Simulation summary

At the SCAN level, the (0 1 0) facet of monoclinic As2Ca (P21/m, #11) (9.4 Å film) shows a workfunction of 4.1 eV.

Measurements on Te2W (Pmn21) find a work function of 4.9 eV ((001) face, laser ARPES). According to r2SCAN+D3(BJ), a nanosheet of monoclinic 1T'-Te2W (4 layers) has a workfunction of 4.6 eV.

According to PBEsol, the (11-20) facet of rhombohedral CaCoGa4Ni2 (R-3m, #166) (10.0 Å film) has a workfunction of 4.3 eV.

At the BEEF-vdW level, the (1 0 1) facet of tetragonal AuNiSn4 (P4/mmm, #123) (14.9 Å film) shows a workfunction of 4.4 eV.